Simulation summary

According to PBEsol, LiCu3SiTe4 [P-43m] has a net magnetic moment of 0.00 μB/atom. According to HSE06, KAlOS [Cmce] has a calculated least direct gap of 4.46 eV. At the r²SCAN level, the (11-20) surface of HgCd3Ta4O14 [R-3m] shows an ionization energy of 6.48 eV. According to r2SCAN+rVV10, Li₂CdSnS₄ [C2/m] has a volume of 23.0 Å³/atom. Experiment gives Li2CdSnS4 (Pmn21) a volume of 22.48 Å³/atom (296 K, diffraction). At the RPBE level, the (130) surface of Ti₅O₄ [I4/m] shows an adsorption energy of N by RPBE of -2.82 eV. At the HSE06 level, CuMg₂O₃ [C2/m] shows a formation energy of -2.06 eV/atom. According to r²SCAN, the (0001) surface of Ta3Cu2C2 [R-3m] has a surface energy of 1.50 J/m2. According to r2SCAN+U, infinite-layer SrCuO2 [P4/mmm] has a net magnetic moment of 0.00 μB/atom. According to r2SCAN+rVV10, HgCdF₄ [P4/mmm] has a density of 8.01 g/cm³, an energy above competing phases of 6 meV/atom and a cohesive energy of 3.03 eV/atom. At the r2SCAN+rVV10 level, the (321) surface of Hf₃Ti₃Ru₈Sn₂ [Pm3̄m] shows a surface energy of 2.88 J/m2. According to r²SCAN, YSc₂Ge₆SbTe₁₂ [P1̄] has a calculated least direct gap of 1.01 eV. According to r²SCAN, Hf₂GeSiO₈ [C2/m] has a net magnetic moment of 0.00 μB/atom. At the r²SCAN level, TaWTcC₂N [Amm2] shows a density of 13.43 g/cm³, an energy above competing phases of 71 meV/atom, a cohesive energy of 7.50 eV/atom and a states at Fermi level of 0.27 per eV per atom. According to r²SCAN, the (011) surface of Pd₅Tl₃ [C2/c] has a surface energy of 0.98 J/m2. According to r²SCAN, the (111) surface of double perovskite Ba₂ZnWO₆ (alternate slab termination) (remark: may be polar) has a surface energy of 1.53 J/m2. According to RPBE, Rh₃In₅GaTe [Fmm2] (remark: +1.95 eV and +1.51 eV on other faces) has an adsorption energy of O less that of CO by RPBE of 2.08 eV. According to r²SCAN, GaSb has a density of 5.51 g/cm³, an energy above competing phases of -232 meV/atom and a cohesive energy of 2.92 eV/atom. In experiments on it, the density is 5.614 g/cm³ (zincblende) and the cohesive energy is 2.99 eV per atom (zincblende). At the r2SCAN+rVV10 level, W₆MoSe₆S₈ [R3] shows a formation energy of -0.80 eV/atom. According to r²SCAN, the (100) surface of MgCdZn3O5 [Pna21] (remark: on (100), O next to Zn, H to O) has a barrier to splitting adsorbed H2O in r2SCAN of 0.03 eV, a transition-state energy for splitting H2O in r2SCAN of -1.08 eV and an energy of H2O's fragments side by side in r2SCAN of -1.22 eV. At the r2SCAN+rVV10 level, the (001) surface of ThSi [I4₁/amd] shows a work function of 2.84 eV. At the HSE06 level, CsCaSiTe₃ [P3̄1m] shows a calculated least direct gap of 2.73 eV and a calculated band gap with spin-orbit coupling of 2.44 eV. According to r²SCAN, the (112̄1) surface of LaMgGa [P6̄2m] has a surface energy of 0.98 J/m2. According to r²SCAN, the (010) surface of Pb8Ti15MoO40 [Cm] (remark: perhaps lowered by a distortion) has a surface energy of 1.22 J/m2. According to r²SCAN, orthorhombic PdGe has a density of 9.21 g/cm³, an energy above competing phases of -27 meV/atom, a cohesive energy of 4.41 eV/atom and a states at Fermi level of 0.25 per eV per atom. According to r2SCAN+rVV10, CdAl₂SiP₄ [Pmn2₁] has a volume of 20.7 Å³/atom. At the r2SCAN+rVV10 level, Ga₃AsTe₃ [R3m] shows a density of 5.58 g/cm³, an energy above competing phases of 31 meV/atom and a cohesive energy of 3.18 eV/atom. At the r²SCAN level, the (101) surface of alpha-Zn₃P₂ [P4₂/nmc] (alternate slab termination) shows a surface energy of 0.48 J/m2. According to r2SCAN+U+rVV10, FeO(NO3) [Pna21] has a density of 2.81 g/cm³ and an energy above competing phases of 117 meV/atom. At the r²SCAN level, U4Hf3P8 [R-3m] shows a formation energy of -1.26 eV/atom. According to r²SCAN, BaAlGe [P6̄m2] has a formation energy of -0.57 eV/atom. According to HSE06, Al15Ti8O36(AsO4) [Pm] has a net magnetic moment of 0.00 μB/atom. At the r²SCAN level, chalcopyrite CdSiAs₂ shows an electronic permittivity by r2SCAN of 11.39. Experimentally, it has an electronic permittivity of 11.6 (in the basal plane).